Simulation summary

O₉Pb₃SnTi₂ (P4mm) by DFT-PBEsol → enthalpy of formation -2.10 eV/atom
Cl₄CuHg (P-4m2) by DFT-r2SCAN → total magnetic moment per atom 0.17 Bohr magnetons per atom
NbP (P-6m2) by RPBE → DOS within ~0.2 eV of EF 0.252 states/eV per atom
HfMn₆Sn₆ (P6/mmm), AFM, alternating (0001) planes by DFT-PBE → DOS within ~0.4 eV of EF 0.683 states/eV per atom, highest spin magnetic moment among all atomic sites 2.458 μB, energy referenced to the solution from a ferromagnetic initial guess 35.19 meV per Mn atom; vs measured: HfMn6Sn6 (P6/mmm): ordered moment 2.18 μB (powder, for Mn, 2 K, neutron diffraction)
Ga3AlN2As2 (P3m1) by DFT-PBEsol → cell volume per atom 16.3 Å^3/atom
B2 TiCu (Pm-3m), started as P4/mmm by DFT-PBEsol (remark: doubtful: it includes the strain energy of another functional's geometry) → E − E(P-6m2) -130.4 meV per atom
KNaH2S2 (Pm), -0.5% biaxial strain in the (001) plane by GW (G0W0@LDA) → computed minimum vertical band gap 4.936 eV
ordered InSe₀.₅S₀.₅, freestanding sheet, biaxially strained in plane by +1% by PBE+D4 → harmonic mean of the directional hole effective masses 4.553 mₑ, strain-induced change in total energy 1.450 meV per atom, mean normal membrane stress (tension positive) 0.703 N/m